Formula  Symmetry  System  Method  Remark  Result  expt.
CaHF(110) surface  F-43m  film 5.8 angstroms in thickness  DFT (PBE)  -  calculated bandgap 3.67 eV  -
In2O3  C2/m  -  DFT (PBEsol)  -  heat of formation -1.56 eV atom⁻¹  In2O3 (Ia-3): formation enthalpy -930.9 kJ/mol, or -1.93 eV/atom (298 K)
TiVO3  R3c  point defect O_{i}^{0}, 40-atom simulation cell  AM05  not the ground state; doubtful: the moment doesn't fit the electron count, so bands are partly filled on this k-mesh  cell spin magnetic moment 19.7 Bohr magnetons; maximum local spin moment 2.117 Bohr magnetons  -
ordered Si0.5Ge0.5  P1  point defect V_{Si}^{0} (site 4 of 6), 24-atom simulation cell  hybrid DFT (HSE06)  doubtful: the step to a band edge, which was taken from another method's bands, may not hold here  calculated energy separation between the highest filled and lowest empty states 0.000 eV  -
hexagonal close-packed Os  -  -  DFT (PBEsol)  -  average DOS within approximately ±0.2 eV of the Fermi level 0.584 states/eV per atom; mean magnitude of the group velocity on the Fermi surface 8.024 10⁵ m/s  -
Au2Bi  Fd-3m  point defect Au_{Bi}^{0}, 24-atom simulation cell  DFT (PBE)  -  average outward movement of the atoms coordinating the defect site -0.054 angstrom; largest displacement magnitude among host-lattice atoms 0.124 angstrom  -
CuPt-ordered Ga0.5Al0.5As(11-20) surface  -  film 8.0 angstroms in thickness  DFT-LDA  -  EA 4.17 eV  -
Al6N5P  Cm  neutral Al vacancy (site 2 of 6), 36-atom cell  DFT (r2SCAN)  -  largest displacement magnitude among host-lattice atoms 0.545 angstrom  -
Sn3Si5  P-43m  -  PET-OMat-S (machine-learned potential)  -  volume per atom 25.8 Å3/atom  -
ordered Hf0.125Zr0.875N  C2/m  point defect H_{i}^{0}, 32-atom cell, chemical potentials of the pure elements  DFT-LDA  doubtful: it includes the strain energy of another functional's geometry  formation energy E_f 0.92 eV  -
SnSi2(101) surface  I4_1/amd  12.0 Å thick hydrogen-passivated film  DFT (PBEsol)  -  slab thickness between the outermost non-H nuclei 10.96 angstrom; closest contact distance among atoms other than hydrogen 2.336 angstrom  -
ZnTe(110) surface  -  film 6.4 angstroms in thickness  HSE06@PBE  -  ionization potential 5.69 eV  ionisation energy 5.75 eV ((110) face)
2H-CuGaO2  P63/mmc  (11-20) surface, 6.0 Å film  DFT (PBE)  -  surface energy γ 0.80 J m-2  -
ordered In0.8Ga0.2Sb  R3m  point defect Sb_{i}^{0}, 30-atom cell, chemical potentials of the pure elements  DFT (PBE)  doubtful: it includes the strain energy of another functional's geometry  formation energy E_f 2.26 eV  -
clinopyroxene MgGeO3(001) surface  -  film 7.6 angstroms in thickness  DFT (PBE)  doubtful: it includes the strain energy of another functional's geometry  surface energy γ 1.25 J m-2  -
hexagonal NiSe  P63/mmc  (10-10) surface, 12.7 Å film  DFT-LDA  doubtful: it includes the strain energy of another functional's geometry  surface energy γ 0.98 J m-2  -